Calculated properties

DFT (PBEsol) predicts that Ta4SiCN2 (space group #25) has a volume of 12 Å³/atom.

DFT (r2SCAN) predicts that Pb7S2SeTe4 (space group #160) has a volume of 32 Å³/atom.

SCAN gives BeAg2GeS4 (space group #121) (in the unit cell of BeAg2SnS4) a theoretical band gap of 0.9 eV.

WC gives LaAuCu4 intermetallic (space group #216) a density of states within about 0.2 eV of the Fermi level of 0.458 states/eV per atom.

hybrid DFT (HSE06) gives MgCdHgZnTe4 (space group #6) a volume of 33 Å³/atom.

DFT (PBEsol) gives Ba2MnZn2As2O2 (space group I4/mmm) (+1% biaxial strain in the (001) plane) a lowest optical phonon at the zone centre (negative if imaginary) of 59.06 cm⁻¹.

DFT (PBEsol) gives V4SiC2S (space group #187) a density of states within about 0.2 eV of the Fermi level of 0.628 states/eV per atom, a shear modulus (Hill average) of 128.6 GPa, a Young's modulus (Hill average) of 322.5 GPa, an elastic constant C11 of 357.2 GPa, an elastic constant C12 of 121.8 GPa and an elastic constant C13 of 170.7 GPa.

DFT (r2SCAN) gives Be2Cd2Se3S (space group #8) a formation energy of -0.8 eV/atom.

vdW-DF3-opt1 gives CaCuPtSi2 (calcium copper platinum silicide) (space group #119) (+1.2% equibiaxial strain in (001)) a volume of 17 Å³/atom.

DFT (LDA) predicts that Li2Nb2Se3S (space group #156) has a bulk modulus of 81 GPa.

r2SCAN+rVV10 gives Hf3PtS3Se5 (space group #156) a hole mass (harmonic mean over directions) of 0.284 m_e.

In experiments on unstrained BaTiO3 (R3m), the volume is 12.84 Å³/atom (diffraction). BEEF-vdW gives rhombohedral BTO (space group #160) (-0.8% equibiaxial strain in (11-20)) a volume of 13 Å³/atom.

AM05 predicts that MgNi2AuN (magnesium nickel gold nitride) (space group #123) has a volume of 12 Å³/atom.

DFT (PBEsol) predicts that CdZn3SeTe3 (space group #160) has a theoretical smallest direct gap of 0.842 eV.

rVV10 gives GeSnO (space group P3m1) a density of 5.736 g/cm³, a mean distance to the nearest neighbour of 2.460 Å, a lattice constant a of 3.220 Å, a lattice constant c of 6.686 Å and a mean distance from the Ge site to its 3 nearest neighbours of 2.080 Å.

hybrid DFT (HSE06) predicts that In3GaAlP5 (indium gallium aluminum phosphide) (space group #8) (at a pressure of 2 GPa) has a theoretical smallest direct gap of 2.157 eV.

DFT (PBEsol) gives NaAgZnSnS4 (space group #82) a bulk modulus of 51 GPa.

WC predicts that Ba2ZnF6 (barium zinc fluoride) (space group #164) (-0.75% strain applied along the [0001] axis) has a theoretical smallest direct gap of 5.797 eV.

SevenNet-l3i5 (machine-learned potential) predicts that HfTiNbCu intermetallic (space group #99) (remark: doubtful: it relaxed to a cell whose proportions differ from the given one's by over 8%) has a volume of 17 Å³/atom.

DFT (PBEsol) predicts that NbPt3 intermetallic (space group #221) (+1% equibiaxial strain in (001)) has a lowest optical phonon at the zone centre (negative if imaginary) of 99.10 cm⁻¹.

DFT (PBEsol) predicts that TaNbMo (space group I4/mmm) has a density of states within about 0.4 eV of the Fermi level of 0.919 states/eV per atom, a shear modulus (Hill average) of 72.97 GPa, a Young's modulus (Hill average) of 197.1 GPa, a highest zone-centre vibration of the computed cell of 246.3 cm⁻¹, an energy of mixing from TaMo2 and TaNb2 in the P4/mmm structure of 11.21 meV/atom and a Poisson's ratio (Hill average) of 0.351.

DFT (r2SCAN) gives WPtRh intermetallic (space group #129) (in the unit cell of WPtCu) a mean distance to the nearest neighbour of 2.629 Å and a mean distance from the Rh site to its 12 nearest neighbours of 2.681 Å.

Experiment gives MgTe (P63mc) at ambient pressure a volume of 33.00 Å³/atom (diffraction). DFT (r2SCAN) predicts that magnesium telluride (space group #136) (at a pressure of 4 GPa) has a volume of 25 Å³/atom.

DFT (LDA) predicts that InAl3Sb2P2 (space group P3m1) (remark: without LO-TO splitting) has a highest zone-center phonon of 432 cm-1.

r2SCAN+rVV10 gives B2 NiMn (space group #221) a magnetic moment of 2.4 μB/atom.

hybrid DFT (HSE06) predicts that Ba2Hg3Ga (space group Pmm2) (on the lattice of Ba2Ag3Ga) (remark: without LO-TO splitting) has a highest zone-center phonon of 158 cm-1.

PET-MAD-S 1.6 (machine-learned potential) gives ZrMoSn2S8 (zirconium molybdenum tin sulfide) (space group #12) a lowest optical phonon at the zone centre (negative if imaginary) of 40.27 cm⁻¹.

DFT (LDA) gives germanium ditelluride (space group #60) a volume of 28 Å³/atom.

DFT (r2SCAN) gives RbCsAg3AuP2 (space group Cm) (remark: doubtful) a static dielectric constant of 12.

DFT (PBEsol) predicts that Li2Be2PBi (space group #99) (remark: without LO-TO splitting) has a highest zone-center phonon of 524 cm-1.

MACE-MPA-0 (machine-learned potential) predicts that LaNiPdAs2 (space group I-4m2) (+1.5% biaxial strain in the (110) plane, other dimensions held) (remark: without LO-TO splitting) has a highest zone-center phonon of 200 cm-1.

AM05 gives Zr2TiPtSi4 (space group Pm) (remark: doubtful: the average over energy may be far from the value at the Fermi level itself, and can even change the other way) a density of states within about 0.2 eV of the Fermi level of 0.423 states/eV per atom.